DFT results

* KSnAs (space group P63mc): r²SCAN+rVV10 with independent particles and r²SCAN+rVV10's gap, at long wavelengths long-wavelength birefringence in the independent-particle approximation 0.347, index of refraction n(λ → ∞) at the independent-particle level 3.11
* Cs2PtCl4F (space group P4/mmm): r²SCAN+rVV10 with independent particles and HSE06's gap, at long wavelengths long-wavelength birefringence in the independent-particle approximation 0.034, index of refraction n(λ → ∞) at the independent-particle level 1.80
* NaSrHfSbO6 (space group F-43m, cubic): r²SCAN with independent particles and HSE06's gap, at long wavelengths long-wavelength birefringence in the independent-particle approximation 0.000, index of refraction n(λ → ∞) at the independent-particle level 1.87
* NbSbO4 (space group Pnna, orthorhombic): r²SCAN with independent particles and HSE06's gap, at long wavelengths long-wavelength birefringence in the independent-particle approximation 0.064, index of refraction n(λ → ∞) at the independent-particle level 2.29; vs lab value: NbSbO4 (stibiocolumbite, Pna21): refractive index = 2.4588 (single crystal, at 589 nm, greatest principal value)
* BaHf2SnO6 (space group R3m): r²SCAN with independent particles and HSE06's gap, at long wavelengths long-wavelength birefringence in the independent-particle approximation 0.043, index of refraction n(λ → ∞) at the independent-particle level 2.15
* Tl2P2S6 (space group Immm, orthorhombic): r²SCAN with independent particles and optB86b-vdW's gap, at long wavelengths long-wavelength birefringence in the independent-particle approximation 0.219, index of refraction n(λ → ∞) at the independent-particle level 2.67
* calcium zinc titanium oxide (CaZnTi2O6) (space group P4_2/nmc, tetragonal): r²SCAN with independent particles and HSE06's gap, at long wavelengths long-wavelength birefringence in the independent-particle approximation 0.020, index of refraction n(λ → ∞) at the independent-particle level 2.29
* strontium magnesium nitride (SrMg2N2) (space group P-3m1, trigonal): r²SCAN with independent particles and HSE06's gap, at long wavelengths long-wavelength birefringence in the independent-particle approximation 0.075, index of refraction n(λ → ∞) at the independent-particle level 2.24
* cadmium diarsenide (space group Pna2_1, orthorhombic): r²SCAN+D4 with independent particles and r²SCAN+D4's gap, at long wavelengths long-wavelength birefringence in the independent-particle approximation 0.103, index of refraction n(λ → ∞) at the independent-particle level 3.31; vs lab value: CdAs2 (I4122): size of the birefringence = 0.36 (at 1300 nm, optically positive, infrared dispersion of the refractive indices)
* potassium niobium chloride (KNb2Cl11) (space group P-1, triclinic): r²SCAN+rVV10 with independent particles and HSE06's gap, at long wavelengths long-wavelength birefringence in the independent-particle approximation 0.086, index of refraction n(λ → ∞) at the independent-particle level 2.05
* Ge6SiAs4 (space group Cm, monoclinic): r²SCAN+rVV10 with independent particles and HSE06's gap, at long wavelengths long-wavelength birefringence in the independent-particle approximation 0.099, index of refraction n(λ → ∞) at the independent-particle level 3.78
* Sr2Sb2O2S3 (space group C2/m, monoclinic): r²SCAN+rVV10 with independent particles and HSE06's gap, at long wavelengths long-wavelength birefringence in the independent-particle approximation 1.011, index of refraction n(λ → ∞) at the independent-particle level 2.88
* La2TiO3S2 (space group Cm, monoclinic): r²SCAN with independent particles and G0W0's gap, at long wavelengths long-wavelength birefringence in the independent-particle approximation 0.113, index of refraction n(λ → ∞) at the independent-particle level 2.23
* clinopyroxene CaZnGe2O6 (space group C2/c): r²SCAN with independent particles and HSE06's gap, at long wavelengths long-wavelength birefringence in the independent-particle approximation 0.048, index of refraction n(λ → ∞) at the independent-particle level 1.80
* germanium telluride (space group Cmc2_1, orthorhombic): r²SCAN+rVV10 with independent particles and HSE06's gap, at long wavelengths long-wavelength birefringence in the independent-particle approximation 1.999, index of refraction n(λ → ∞) at the independent-particle level 6.57; vs lab value: GeTe (R3m): refractive index = 6 (polycrystal, 298 K, zero-frequency limit, electronic part only)
* sodium barium phosphide (Na4BaP2) (space group R-3m, rhombohedral): r²SCAN+rVV10 with independent particles and HSE06's gap, at long wavelengths long-wavelength birefringence in the independent-particle approximation 0.118, index of refraction n(λ → ∞) at the independent-particle level 2.66